compound & symmetry & system & method & remark & result & measured \\
\hline
Ti$_{2}$ReTl & P4/nmm, tetragonal & - & r2SCAN+rVV10 & - & magnetization M 0.0 μ_B/atom & - \\
bismuth arsenate & P2$_{1}$/m, monoclinic & - & r²SCAN & - & B$_{0}$ 49 GPa & - \\
silicon disulfide & P-3c1, trigonal & - & r2SCAN+D4 & - & magnetization M 0.0 μ_B/atom & - \\
Ni37MnO38 & R-3 & - & r2SCAN+U & - & modulus of rigidity 106 GPa; tensile modulus 273 GPa & - \\
Cs2AgTaTeS3 & Cc & - & r2SCAN+rVV10 & - & V/N 34 Å³ per atom & - \\
SZO & R-3c, rhombohedral & - & r²SCAN & - & formation energy from the elements -3.6 eV/atom & SrZrO3 (Pnma): formation enthalpy -1767.3 kJ/mol (298 K) \\
K$_{2}$MgS$_{2}$ & Ibam, orthorhombic & - & HSE & - & formation energy from the elements -1.4 eV/atom & - \\
Be2GeSi7O18 & P1 & - & HSEsol & - & theoretical band gap 7.0 eV & - \\
ScAlSF$_{4}$ & P4/mmm, tetragonal & (110)-oriented surface & r²SCAN & - & surface energy 0.8 J/m2 & - \\
indium(III) selenide & P31m, trigonal & - & r2SCAN+rVV10 & - & exfoliation energy 30.9 meV/Å^2; exfoliation energy without dispersion correction 16.1 meV/Å^2 & - \\
NaLiAl$_{3}$SbTe$_{4}$ & Amm2, orthorhombic & - & r2SCAN+rVV10 & - & V/N 30 Å³ per atom & - \\
scandia & R-3c, rhombohedral & - & PBE0 & - & theoretical band gap 6.8 eV & Sc2O3 (Ia-3): band gap 6.3 eV \\
Pt$_{8}$Pb & R-3m, rhombohedral & - & r²SCAN & - & mass density 20.23 g/cm3; E$_{compound}$ − E$_{competing}$ phases 58 meV per atom; crystal binding energy relative to isolated atoms 5.37 eV/atom; electronic density of states at the Fermi level N(E$_{F}$) 1.33 per eV per atom & - \\
KGe$_{3}$P$_{3}$ & C2/m, monoclinic & - & r2SCAN+rVV10 & - & V/N 24 Å³ per atom & - \\
CuInZrSe$_{2}$S & Pnma, orthorhombic & - & r2SCAN+rVV10 & - & modulus of rigidity 24 GPa; tensile modulus 61 GPa & - \\
Ba$_{2}$TaSbO$_{6}$ & R3, rhombohedral & - & r²SCAN & - & modulus of rigidity 32 GPa; tensile modulus 81 GPa & - \\
CsAlAs2SeS4 & P1 & - & r²SCAN & - & magnetization M 0.0 μ_B/atom & - \\
HfTaC2 & R-3m & (10-14) surface & r²SCAN & on (10−14), next to C, Hf and Ta, at a higher saddle than the lowest, with the bond at 1.49 Å & N$_{2}$ dissociation TS energy (r2SCAN) 2.540 eV & - \\
Ru$_{15}$RhSi$_{16}$ & Fm-3m, cubic & - & r²SCAN & - & mass density 8.65 g/cm3; E$_{compound}$ − E$_{competing}$ phases 33 meV per atom; crystal binding energy relative to isolated atoms 6.09 eV/atom; electronic density of states at the Fermi level N(E$_{F}$) 0.14 per eV per atom & - \\
α-lithium aluminum oxide & R-3m, rhombohedral & - & r²SCAN & - & r2SCAN electronic dielectric constant 2.91 & - \\
calcium strontium orthosilicate & P2$_{1}$/c, monoclinic & - & r2SCAN+rVV10 & - & formation energy from the elements -3.4 eV/atom & - \\
LaGdCl$_{6}$ & R3, rhombohedral & - & r²SCAN & the magnetic order is undecided & largest local moment 6.95 μB; μ_0M_s 0.29 T; energy of the lowest non-ferromagnetic order relative to the ferromagnetic state 0.0 meV per magnetic atom & - \\
TiVMoN3 & R3 & interstitial H & r²SCAN & - & H–host binding energy for a single guest atom -0.99 eV; relaxation volume of one H interstitial 2.3 Å3; net cell magnetic moment change ΔM for one added H atom 0.00 μB & - \\
calcium zinc oxysulfide & P6$_{3}$mc, hexagonal & - & r²SCAN & - & magnetization M 0.0 μ_B/atom & - \\
Be$_{49}$C$_{17}$N$_{10}$ & F-43m, cubic & neutral N vacancy (V$_\text{N}$) & r²SCAN & - & M$_{tot}$(with vacancy) − M$_{tot}$(pristine) 1 μB & - \\
Mn2Al2Si & P4/nmm & (113) surface & r²SCAN & - & surface energy 1.6 J/m2 & - \\
K$_{4}$IrO$_{5}$ & I4, tetragonal & - & r²SCAN & - & theoretical E$_{g}$ (direct) 1.18 eV & - \\
Ni$_{7}$H$_{8}$ & Fm-3m, cubic & - & r²SCAN & - & magnetization M 0.0 μ_B/atom & - \\
Nd3SiN3 & P21/m & - & r²SCAN & 4f moments left out & magnetization M 0.0 μ_B/atom & - \\
T′-La2PdO4 & I4/mmm & - & r²SCAN & - & V/N 15 Å³ per atom & volume 14.82 Å³/atom (diffraction) \\
alpha-NaFeO2-type SrHfN2 & R-3m & - & HSE & - & theoretical E$_{g}$ (direct) 1.85 eV; theoretical band gap with SOC 1.13 eV; mass density 8.58 g/cm3; E$_{compound}$ − E$_{competing}$ phases 11 meV per atom & - \\
Ba3ScSb3 & Cmce & (001) surface & r2SCAN+rVV10 & - & ionisation energy 3.4 eV & - \\